monoclinic ordered WS1.5Se0.5 in Cm, 2D form, 1 layer thick by PBE+D3(BJ) (remark: doubtful) -> conduction band minimum below the vacuum level 3.9 eV
monoclinic ordered PbSe0.8Te0.2 (100) surface in C2/m, thickness t = 12.6 Å by HSE06@PBE -> conduction band minimum below the vacuum level 3.8 eV
PbSnO2 in P4mm, sheet, 1 layer by LDA (remark: doubtful) -> conduction band minimum below the vacuum level 3.0 eV
zinc-blende ZnSe in F-43m, (110) surface, 10.0 Å film by PBEsol+D3(BJ) -> conduction band minimum below the vacuum level 3.8 eV [expt.: electron affinity 4.12 eV ((110) face, photoemission ionisation energy minus band gap)]